delta-WN (P-6m2)
functional: DFT (r2SCAN)
average volume per atom: 10.2 Å³/atom
measured: volume = 10.23 Å³/atom (diffraction)

rhombohedral TaWCo₃Cu intermetallic (R3m, #160), -0.5% biaxial strain in the (0001) plane
functional: DFT-PBE
N(E) within ~0.2 eV of E_F: 1.293 states/eV per atom
strain energy: 0.902 meV atom⁻¹
direction-averaged in-plane stress σ_ip (positive for tension): -2.348 GPa

MgZnSn2O6 (Pm), +1% uniaxial strain along [010]
functional: vdW-DF
remark: doubtful
harmonic average of the effective mass of holes over crystal directions: 0.945 m_e

Hf2Si3N5 (I4/mmm)
functional: PET-OMat-S (machine-learned potential)
ΔH_f: -0.60 eV atom⁻¹

trigonal lanthanum yttrium oxide LaYO₃ (P3m1, #156), at 2.5 GPa
functional: PET-OMat-S (machine-learned potential)
lowest optical phonon frequency at Γ (imaginary shown as negative): 115.2 1/cm

Cr2HfCN2 (I4/mmm), on the lattice of Ti2HfCN2
functional: DFT-PBE
avg. NN distance r_NN: 2.095 Å
mean distance between the chromium site and the 6 closest atoms: 2.186 Å

tin platinum sulfide SnPtS₄, 2D sheet, +2% uniaxial strain along a shortest lattice vector
functional: GLLB-SC
electron band mass: 0.57 m_e

B11 TiAg
functional: DFT-PBE
lattice constant a: 2.912 Å
lattice parameter c: 8.232 Å
density ρ: 7.409 g cm⁻³
avg. NN distance r_NN: 2.851 Å
minimum distance from Ag to its nearest neighbors: 2.912 Å
longest Ag bond length in the first coordination shell: 2.959 Å
measured: a = 4.11 Å (tP4)

rutile GeO2 (P42/mnm)
functional: hybrid DFT (HSE06)
calculated VBM–CBM gap: 3.92 eV
measured: band gap = 4.68 eV (rutile)

HgZnTe2 (P3m1), +0.5% uniaxial strain along [0001]
functional: PBE0
calculated VBM–CBM gap: 1.46 eV

tetragonal Fe₆PtAg intermetallic (P4/mmm, #123)
functional: optB88-vdW
remark: doubtful: it includes the strain energy of another functional's geometry
ΔH_f: 0.16 eV atom⁻¹

hexagonal AgInSn₂ intermetallic (P6̄m2, #187)
functional: MACE-MPA-0 (machine-learned potential)
lowest optical phonon frequency at Γ (imaginary shown as negative): 34.59 1/cm

GeSi11 (Pmm2)
functional: DFT (r2SCAN)
aggregate compressional wave velocity V_P: 8.449 km s⁻¹
transverse elastic wave velocity in the polycrystal: 5.106 km s⁻¹
Debye characteristic temperature from elastic data: 614.7 K

SrMn2As2 (P-3m1)
functional: DFT-PBE
largest local magnetic moment (spin contribution): 3.588 Bohr magnetons
measured: ordered moment = 3.6 μB (for Mn, give or take 0.2, at 5 K, by neutron diffraction, on a single crystal)

tetragonal Na₂CaOF₂ (P4/mmm, #123), +1% biaxial strain in the (001) plane, other dimensions held
functional: DFT-PBE
calculated VBM–CBM gap: 2.16 eV

cubic strontium tin lead oxide Sr₆SnPbO₂ (Fm3̄m, #225)
functional: DFT-PBE
density ρ: 5.233 g cm⁻³
avg. NN distance r_NN: 2.813 Å
lattice constant a: 10.39 Å
mean distance between the strontium site and the 2 closest atoms: 2.597 Å